crystal & symmetry & system & functional & remark & result & expt. \\
\hline
MnFeGaAs & P21 & (001) surface, 4.7 Å film & DFT-PBEsol & - & net spin moment 1.21 μB per atom & - \\
Mo₂ReS₅Se & - & freestanding sheet & DFT (LDA) & doubtful & D(E) averaged from about 0.4 eV below to about 0.4 eV above EF 0.374 states/eV per atom & - \\
PbCdS₂ & R-3m & (10-10) facet, 4.6 Å thick & PBE0@PBE & - & theoretical bandgap energy 2.95 eV & - \\
hcp Re & - & (11-20) facet, 8.3 Å thick & DFT-PBE & - & surface energy 3.08 J m⁻² & - \\
Lu₂NbVO₈ & I-4 & europium-on-lutetium substitution (site 2 of 2), substitution level 1/4 & DFT-PBEsol & doubtful & unit cell dimension c 10.88 Å; average bond length at the dopant site (8 nearest neighbors) 2.387 Å; volume change per atom 1.837 % & - \\
MnSnO₄ & P2/m & neutral missing manganese atom, periodic cell with 24 atoms & BLYP & - & net μ_spin per cell 5 μB; max. atomic spin moment ms 2.531 μB & - \\
TiTaO₄ & I4₁md & - & DFT-PBE & - & a 6.740 Å; unit cell dimension c 6.064 Å & - \\
HfZr4Nb2N7 & C2/m & - & DFT-PBEsol & - & D(E) averaged from about 0.4 eV below to about 0.4 eV above EF 0.338 states/eV per atom & - \\
double perovskite Sr₂NiWO₆ & I4/m & - & DFT-PBE & - & max. atomic spin moment ms 1.632 μB & ordered moment 1.9 μB (tetragonal B-site ordered double perovskite, for Ni, 1.5 K, neutron powder diffraction) \\
AgGaTe2 & I-42d & (110) surface, 4.5 Å film & DFT (LDA) & - & ionisation energy 5.79 eV & - \\
Ga₃AlO₆ & R3 & mercury-on-gallium substitution (site 3 of 3), substitution level 1/12 & DFT-PBEsol & - & a 5.000 Å; unit cell dimension c 13.41 Å; average bond length at the dopant site (6 nearest neighbors) 2.241 Å; volume change per atom 2.636 % & - \\
TlVO₃ & Pbcm & (010) facet, 16.4 Å thick & DFT-PBEsol & - & surface energy 0.23 J m⁻² & - \\